Simulation summary

Measurements on PtFe (P4/mmm) find an ordered moment of 2.8 μB (for Fe, by neutron diffraction, on a bulk sample). LDA+SOC gives L10 PtFe [P4/mmm] (remark: not the ground state) a DOS within ~0.4 eV of EF of 1.312 states/eV per atom, a maximum atom-resolved spin moment of 2.594 μ_B and a magnitude of the largest atomic orbital magnetic moment of 0.066 μ_B.

r²SCAN predicts that monoclinic LaAu3As2 [C2/m] has a computed energy band gap of 0.00 eV.

B3LYP gives orthorhombic KAsSe3 [Immm] a computed smallest valence-to-conduction band gap at the same k-point of 1.470 eV.

GGA-PBEsol gives rhombohedral Au2CuSn4 [R-3m] (cell parameters taken from Au2AgSn4) a DOS within ~0.2 eV of EF of 0.422 states/eV per atom.

HSE06+D3 predicts that monoclinic SOCl2 (thionyl dichloride) [P21/c] (pressure: 4 GPa) has a longest O–neighbour distance in the first coordination sphere of 1.431 Å and a relative volume variation of -25.92 %.

GGA-PBEsol gives monoclinic Li6H2ClF3 [Cm] a heat of formation of -1.85 eV atom⁻¹.

HSE predicts that cubic Ta6IrRh [Pm-3] has a softest optical mode frequency at q = 0 (negative if unstable) of 93.10 1/cm.

Measurements on InP (P63mc) find a band gap of 1.42 eV (nanostructure, 300 K, photoluminescence). HSE predicts that wurtzite indium(III) phosphide [P63mc] has a computed energy band gap of 1.47 eV.